DFT results

The (0001) face of Ba<sub>2</sub>PbB<sub>6</sub>O<sub>12</sub> in R-3 was studied in DD-RSH-CAM, with the vacuum from r²SCAN, where its ionisation energy of the most stable surface (DD-RSH-CAM) equals 6.56 eV.
Within DFT-HSE06, double perovskite Ca<sub>2</sub>MgWO<sub>6</sub> is found to have a net magnetization of 0.00 μB/atom.
V3WNi2N in Fd-3m was studied in DFT-r2SCAN, where its volume equals 11.6 Å3/atom.
The (2-1-13) face of CdGeO<sub>3</sub> ilmenite was studied in DFT-r2SCAN, where its γ<sub>surf</sub> equals 0.94 J/m².
Within DFT-r2SCAN, Ge<sub>7</sub>SiO<sub>16</sub> in Pmmm is found to have a calculated bandgap of 2.85 eV.
Zr10ON10 in R3m was studied in DFT-PBEsol, where its volume equals 11.8 Å3/atom.
Within r²SCAN+rVV10, BiSbF<sub>8</sub> in P-1 is found to have a stabilization energy due to electron self-trapping of 1.44 eV, a self-trapped electron level depth of 3.34 eV and a self-trapping energy E<sub>ST</sub> of an electron polaron on a metal or metalloid atom of 1.44 eV.
Within DFT-r2SCAN, the (0001) face of Hf<sub>3</sub>Ta<sub>5</sub>C<sub>6</sub>N<sub>3</sub> in P-31m is found to have a γ<sub>surf</sub> of 1.28 J/m².
Pd<sub>2</sub>Sn<sub>3</sub> in P6<sub>3</sub>/mmc was studied in DFT-r2SCAN, where its volume equals 21.5 Å3/atom.
Measurements on MoTe2 (P21/m) find a formation enthalpy of -84 kJ/mol (powder, 298.15 K, quoted from O'Hare and Hope). Within DFT-r2SCAN, alpha-MoTe<sub>2</sub> is found to have a formation energy from the elements of -0.30 eV atom⁻¹.
Cu<sub>2</sub>MgSn<sub>3</sub>S<sub>8</sub> in R-3m was studied in r²SCAN+rVV10, where its formation energy from the elements equals -0.68 eV atom⁻¹.
CuGa2Al2Sb3Te2 in I-4m2 was studied in DFT-r2SCAN, where its hydrogenic donor ionization energy E<sub>D</sub> equals 7.6 meV, its a<sub>B</sub>* of a hydrogen-like donor equals 73.6 Å and its static permittivity ε<sub>s</sub> in the screened Coulomb potential of a point charge equals 12.9.